Formula & Space group & System & Method & Remark & Result & expt. \\
\hline
tetragonal AgCaOF & #129 & - & PBE0@PBE & - & calculated lowest direct bandgap 2.173 eV & - \\
hexagonal Ba6GeN2Te & #187 & - & MACE-MPA-0 (machine-learned potential) & - & formation energy from the elements -0.71 eV per atom & - \\
MoWSe4 & - & ultrathin sheet & DFT-PBEsol & - & valence band maximum below the vacuum level 5.13 eV & - \\
Nb4Zn3In6Si3 & Pmm2 & - & DFT-PBEsol & - & near-Fermi-level density of states (DOS, window half-width ≈ 0.4 eV) 0.356 states/eV per atom & - \\
hexagonal Pb2Mo & #180 & - & DFT-PBE & - & c44 40.35 GPa; VRH Poisson's ratio 0.311; isotropic aggregate VP 3.352 km s⁻¹; polycrystalline shear wave velocity 1.755 km s⁻¹; θD from elastic constants 206.5 K & - \\
NbRu & P4/mmm & - & revPBE & - & V/N 16.2 Å^3/atom & volume 15.88 Å³/atom (diffraction) \\
orthorhombic Ti2PbBaO6 & #38 & - & GLLB-SC & doubtful & harmonic mean of the directional hole effective masses 1.115 mₑ & - \\
2H-CuScO2 & #194 & at 3 GPa & PBE+SOC & doubtful & harmonic mean of the directional hole effective masses 2.008 mₑ & - \\
D022 TaAl3 & I4/mmm & - & DFT-PBEsol & - & V/N 15.6 Å^3/atom & volume 15.75 Å³/atom (293 K, diffraction) \\
Hf4Se3S5 & - & ultrathin sheet, +1.2% biaxial strain in its plane & SevenNet-0 (machine-learned potential) & - & E(ε) − E(0) 2.646 meV atom⁻¹; mean in-plane stress (σxx + σyy)/2 (negative in compression) 0.881 N/m & - \\
SnSe & - & sheet, +2% biaxial strain in its plane & revPBE & doubtful & average electron effective mass 0.24 mₑ & - \\
rhombohedral InCdAlO4 & #160 & - & DFT-PBEsol & - & V/N 12.3 Å^3/atom & - \\
monoclinic MoCr7N8 & #8 & +0.75% biaxial strain in the (001) plane & MACE-MPA-0 (machine-learned potential) & - & V/N 8.6 Å^3/atom & - \\
V4Ni8CuB2 & I-42m & - & DFT-PBE & - & maximum local spin moment 0.910 μ_B & - \\
Ga4SeS3 & - & sheet, +1.6% uniaxial strain in its plane, at right angles to a shortest lattice vector, other dimensions held & DFT (LDA) & doubtful & harmonic mean of the directional hole effective masses 3.052 mₑ & - \\
monoclinic Ta2LuYO8 & #5 & - & DFT-r2SCAN & - & V/N 12.1 Å^3/atom & - \\
tetragonal NbHfC2 & #123 & - & DFT-r2SCAN & - & V/N 11.8 Å^3/atom & - \\
hexagonal ZrLu2Ba & #187 & - & DFT-PBEsol & - & theoretical density 7.950 g/cm³; average distance from each atom to its closest neighbor 3.266 angstrom; unit cell dimension a 3.463 angstrom; unit-cell edge length c 11.63 angstrom; average distance from the Lu site to its 12 nearest neighbors 3.500 angstrom & - \\
tetragonal Ti2LaNaO6 & #123 & +3.6% shear strain between [100] and [001] & DFT-PBE & - & E(ε) − E(0) 3.937 meV atom⁻¹; shearing stress (τ) 2.940 GPa & - \\
TiWO5 & I4mm & - & DFT-PBEsol & - & calculated electronic band gap 0.64 eV & - \\
tetragonal SnTiBa2O6 & #123 & - & LAK & doubtful & harmonic mean of the directional hole effective masses 1.191 mₑ & - \\
trigonal V10BGe6 & #162 & - & DFT-PBE & - & formation energy from the elements -0.43 eV per atom & - \\
CoPt2Cu & I-4m2 & - & EAM (force field) & - & c44 88.02 GPa; VRH Poisson's ratio 0.378 & - \\
orthorhombic ZnSr2S3 & #62 & -1.2% biaxial strain in the (001) plane & DFT-PBE & - & largest S–ligand distance in the first coordination shell 2.403 angstrom; strain perpendicular to the (001) plane 0.979 % & - \\
CaZnO2 & P3m1 & -4.5% biaxial strain in the (11-20) plane & DFT (LDA) & without LO-TO splitting & top zone-centre optical mode 571 cm⁻¹ & - \\
monoclinic Na2H2NCl & #6 & - & PBE+SOC & doubtful: it includes the strain energy of another functional's geometry & formation energy from the elements -0.65 eV per atom & - \\
orthorhombic AlIn2AsSb2 & #44 & +2.4% biaxial strain in the (100) plane & PET-OMAD-S+D3(BJ) (machine-learned potential) & - & V/N 30.1 Å^3/atom & - \\
monoclinic KH2PO3S & #8 & +3% biaxial strain in the (100) plane, other dimensions held & rSCAN & - & average electron effective mass 0.46 mₑ & - \\
hexagonal NiPtSi & #194 & - & revPBE & - & formation energy from the elements -0.45 eV per atom & - \\
orthorhombic VWC2 & #25 & - & optB88-vdW & - & V/N 10.0 Å^3/atom & - \\
trigonal WTiC & #156 & -1% biaxial strain in the (10-10) plane & DFT-PBEsol & - & V/N 12.2 Å^3/atom & - \\
rhombohedral Zn17Y2 & #166 & +2.4% uniaxial strain along [0001] & SCAN & - & calculated electronic band gap 0.00 eV & - \\